Simulation summary

Compound & Space group & System & Method & Result & experiment \\
\hline
SnHfSr$_2$O$_6$ & C2/m & +1% biaxial strain in the (001) plane & HSE06@PBE & calculated lowest direct bandgap 5.546 eV & - \\
ordered Ga$_{0.25}$Al$_{0.75}$As & Cm & Cm order with 46% unlike pairs & PBEsol & D$_{calc}$ 4.087 g/cm^3; average nearest-neighbour interatomic distance 2.457 Å; cell parameter a 13.91 Å; b-axis lattice constant 8.030 Å; length of lattice vector c 6.952 Å; β (conventional cell) 109.5 degrees & - \\
GaI$_3$O$_9$ & P6$_3$ & +1.2% biaxial strain in the (0001) plane & CHGNet 0.3.0 (machine-learned potential) & average volume per atom 15 Å^3/atom & unstrained GaI3O9 (P63): volume = 14.56 Å³/atom (290 K, diffraction) \\
GaIn$_2$P$_3$ & I$\bar{4}$m2 & - & r²SCAN & average volume per atom 24 Å^3/atom & - \\